First-principles data

Crystal, Symmetry, Case, Theory, Remark, top zone-centre optical mode [1/cm], experimental value
trigonal CdZnO2, #156, -, MACE-MPA-0 (machine-learned potential), without LO-TO splitting, 512, -
orthorhombic SiGe, #44, -, SevenNet-0 (machine-learned potential), without LO-TO splitting, 387, "Si0.5Ge0.5 (diamond-type random alloy, Fd-3m): highest zone-centre phonon = 490 cm⁻¹ (film, 300 K, Raman scattering)"
cubic Sc3BSn, #221, in the Sc3BPb lattice, PET-MAD-S 1.6 (machine-learned potential), without LO-TO splitting, 487, -
tetragonal NbZrC2, #123, in the HfZrC2 lattice, DFT-PBEsol, without LO-TO splitting, 573, -
CaF2-type NiSi2, -, under uniaxial strain of -3% in the [001] direction, DFT-PBEsol, without LO-TO splitting, 369, -
HfZrO4, -, free-standing 2D crystal, DFT-PBEsol, without LO-TO splitting, 641, -
BiTeCl, -, "sheet, +1.6% uniaxial strain along a shortest lattice vector, other dimensions held", PBE+D3, without LO-TO splitting, 186, -
double perovskite MgPb2TeO6, #225, (001) in-plane biaxial strain of +0.5%, CHGNet 0.3.0 (machine-learned potential), without LO-TO splitting, 717, "unstrained MgPb2TeO6 (Fm-3m): highest zone-centre phonon = 761 cm⁻¹ (powder, Raman)"
cubic SrTiO3, #221, under uniaxial strain of +0.5% in the [111] direction, SevenNet-l3i5 (machine-learned potential), without LO-TO splitting, 506, "unstrained SrTiO3 (cubic perovskite, Pm-3m): highest zone-centre phonon = 546 cm⁻¹ (earlier experimental reports)"
tetragonal RuNi, #123, under uniaxial strain of +1.5% in the [100] direction, PET-OMat-S (machine-learned potential), without LO-TO splitting, 229, -
trigonal InGaP2, #156, -, MACE-MPA-0+D3(BJ) (machine-learned potential), without LO-TO splitting, 351, "InGaP2 (alloy, F-43m): highest zone-centre phonon = 372 cm⁻¹ (infrared transmission)"
orthorhombic Cd2ZnS2Se, #44, under uniaxial strain of -3.6% in the [010] direction, DFT-PBEsol, without LO-TO splitting, 315, -